Simulation summary

[hybrid DFT (HSE06)] Cu2AuTe6 (space group P-31m, #162), lattice fixed to that of Pd2AuTe6: average DOS within approximately ±0.2 eV of the Fermi level = 0.439 states/eV per atom
[BLYP] La3RhIn3Sn2 (space group P-62m, #189): average DOS within approximately ±0.2 eV of the Fermi level = 0.475 states/eV per atom
[MS0] CdI2 (cadmium iodide) (space group R-3m, #166): computed bandgap = 2.57 eV [experimental value: CdI2 (P63mc): band gap = 3.47 eV (an indirect gap, at an unstated temperature, from the absorption edge)]
[SevenNet-l3i5 (machine-learned potential)] ordered InBr0.8I0.2 (space group C2/m, #12), +1.2% [001]/[010] shear strain: energy difference ΔE with respect to the unstrained lattice = 0.127 meV per atom, shear stress = 0.085 GPa
[r2SCAN+rVV10] MnPdPtO6 (space group P-31m) (remark: not the ground state): total magnetic moment per atom = 0.33 μB/atom
[DD-r2SCANH] CaBi2SiO6 (space group R3, #146): computed bandgap = 4.41 eV
[DFT (PBEsol)] ZnInF6 (space group R-3), -1.2% uniaxial strain along [0001]: mean atomic volume = 13.6 Å^3/atom
[DFT (PBEsol)] SrMg2V2O8 (space group R3m, #160): mean atomic volume = 12.3 Å^3/atom
[DFT-LDA] NbVInC (space group P-3m1, #164) (remark: doubtful: it includes the strain energy of another functional's geometry): enthalpy of formation = -0.46 eV per atom
[PBEsol+DMFT] Ti2FeCo (space group P4/mmm): largest long-lived d-shell local moment in the paramagnetic state = 0.363 μB, max. instantaneous d moment = 1.675 μB, m*/m_band = 1.485
[DFT (r2SCAN)] HfVSb (space group I4/mmm, #139): average DOS within approximately ±0.2 eV of the Fermi level = 0.510 states/eV per atom
[hybrid DFT (HSE06)] CsFeSb (space group P4/nmm): computed bandgap = 0.00 eV
[DFT-LDA] BiBr2I (space group C2/m): electron effective mass = 0.62 m0
[DFT (r2SCAN)] Al7P6Sb (space group Cm, #8), external pressure of 1 GPa: first-shell Sb bond distance (max.) = 2.613 Å, (V − V0)/V0 = -1.151 %
[DFT (PBEsol)] CsRbBi2O5 (space group P1) (remark: doubtful): hole effective mass (harmonic mean over directions) = 1.333 m0
[hybrid DFT (HSE06)] ScB4N5 (space group Imm2): R(589 nm) = 16.33 %, optical constant n at 589 nm = 2.344, k at 589 nm = 0.154, optical constant n at 193 nm = 2.883, k at 193 nm = 0.595